With optB88-vdW, we obtain for trigonal ordered VS₁.₅Te₀.₅ (space group P3m1) (keeping the Mo₂S₃Te lattice) a mean density of states in a window of roughly ±0.2 eV centred on EF of 0.639 states/eV per atom, a spin polarization near the Fermi level of -40.01 % and a largest on-site spin moment of 0.682 μ_B. Calculations on trigonal ordered Ge₀.₅Si₂Sn₀.₅C₂ (space group P3m1) with DFT-PBEsol yield an E_form of 0.24 eV/atom. With rev-vdW-DF2, we obtain for TlI-type SSn (uniaxial strain ∥ [001]: +1.6%) a d_max from S to its first coordination shell of 2.919 Å and an average strain perpendicular to the loading direction of -0.472 %. Calculations on hexagonal Ag₂Ba₂CS (space group P-6m2) with PET-OMAD-S (machine-learned potential) yield a bulk modulus B of 54 GPa. With DFT-PBEsol, we obtain for TiCo6Ge6 (space group P6/mmm) (+2% biaxial strain in the (11-20) plane) a calculated electronic band gap of 0.00 eV. Calculations on orthorhombic ordered TiSn₀.₅Si₀.₅O₄ (space group Pmmm) with SevenNet-0 (machine-learned potential) yield a G_VRH of 98.55 GPa, an E_Hill of 256.7 GPa, a ν (Hill average) of 0.302, a polycrystalline longitudinal sound velocity of 8.487 km/s, a shear sound speed (polycrystalline) of 4.517 km/s and a Debye temperature from elastic constants of 683.7 K. With DFT (r2SCAN), we obtain for tetragonal ordered CdTe₀.₅S₀.₅ (space group P4/mmm) a volume per atom of 24.5 Å^3/atom. With DFT-PBEsol, we obtain for tetragonal ordered BaSe₀.₅S₀.₅ (space group P4/mmm) (+2.4% biaxial strain parallel to (001)) a volume per atom of 35.1 Å^3/atom. With r²SCAN+D3(BJ), we obtain for Nb3AlC2 (space group P63/mmc) (+2% biaxial strain in the (0001) plane) a mean density of states in a window of roughly ±0.4 eV centred on EF of 0.330 states/eV per atom. With PET-OMAD-S (machine-learned potential), we obtain for rhombohedral PbTe₂Zn (space group R-3m) a volume per atom of 27.5 Å^3/atom. Calculations on rhombohedral ordered MgS₀.₆Te₀.₄ (space group R3m) with PET-OMat-S (machine-learned potential) yield a lowest optical phonon frequency at Γ (imaginary shown as negative) of 28.31 cm^-1. With DFT-PBEsol, we obtain for trigonal ordered Ge₀.₄Si₀.₆C (space group P3m1) (-3% biaxial strain parallel to (0001)) a strain energy per atom of 36.88 meV/atom and an average in-plane normal stress (+ tensile, − compressive) of -18.62 GPa. With PET-OMat-S (machine-learned potential), we obtain for monoclinic ordered Ga₀.₇₅Al₀.₂₅Sb (space group Cm) (Cm atomic arrangement with 46% mixed pairs) an energy relative to the ordered Pm structure of 0.171 meV/atom. Calculations on cubic O₃SrTi (space group Pm-3m) (uniaxial strain ∥ [111]: +3%) with GW (G₀W₀@PBE) yield a calculated minimum direct energy gap of 3.381 eV. Experiment gives unstrained O3SrTi (perovskite, Pm-3m) a smallest direct gap of 3.75 eV (ellipsometry). Calculations on hexagonal BiGaO₃ (space group P6₃/mmc) with DFT-PBE yield an electron effective mass of 0.31 m_0. Calculations on orthorhombic AgMo (space group Cmmm) with DFT-PBEsol yield a mean density of states in a window of roughly ±0.2 eV centred on EF of 0.671 states/eV per atom and an average Fermi velocity of 5.652 10⁵ m/s.